{"formula": "CrB-type CaSi", "xc": "revPBE", "remark": "doubtful: it includes the strain energy of another functional's geometry", "ΔHf [eV per atom]": -0.5, "measured": "formation enthalpy = -99.2 kJ/mol, or -0.514 eV per atom (give or take 0.023, at 298 K, from vapour pressures by Knudsen effusion)"}
{"formula": "Mo₄S₃Se₄Te", "sg": "Cm", "xc": "LDA", "remark": "doubtful: it includes the strain energy of another functional's geometry", "ΔHf [eV per atom]": -0.8}
{"formula": "ReMoS₄", "sg": "P-6m2", "xc": "PBEsol", "remark": "doubtful: it includes the strain energy of another functional's geometry", "ΔHf [eV per atom]": -0.7}
{"formula": "Al₂In₄N₅Sb", "sg": "Cm", "xc": "optB88-vdW", "remark": "doubtful: it includes the strain energy of another functional's geometry", "ΔHf [eV per atom]": -0.4}
{"formula": "ReMo₃S₈", "sg": "P-6m2", "xc": "PBE", "remark": "doubtful: it includes the strain energy of another functional's geometry", "ΔHf [eV per atom]": -0.7}
{"formula": "Cd2SeS", "sg": "P4/mmm", "xc": "rev-vdW-DF2", "ΔHf [eV per atom]": -0.5}
{"formula": "ordered GaSe₀.₇₅S₀.₂₅", "sg": "P3m1", "xc": "PBE", "remark": "doubtful: it includes the strain energy of another functional's geometry", "ΔHf [eV per atom]": -0.6}
{"formula": "TiAgRb₂F₆", "sg": "Fm-3m", "xc": "PBE", "ΔHf [eV per atom]": -2.7}